First-principles data

formula, symmetry, measured, functional, remark, result
KAg3Te2, "C2/m, #12", -, r2SCAN+rVV10, -, formation enthalpy -0.4 eV per atom
HgAs2, "P-3m1, #164", -, r2SCAN+D4, -, elongation of the Wulff shape 1; flatness of the crystal's equilibrium form 2.38; dominant facet family's share of the equilibrium crystal shape (ECS) area 48 %; weighted surface energy of the Wulff shape 0.28 J m-2; formation energy at a particle size of 5 nm 0.094 eV per atom
Pr2O3, Ia-3, "Pr2O3 (P-3m1): band gap = 3.9 eV (single crystal, optical absorption edge)", hybrid DFT (HSE06), 4f levels left out, calculated direct gap Eg^dir 5.09 eV; calculated E_gap with SO coupling 5.02 eV
thorium nitride chloride, "P4/nmm, #129", -, r2SCAN+rVV10, -, net spin moment 0.0 Bohr magnetons per atom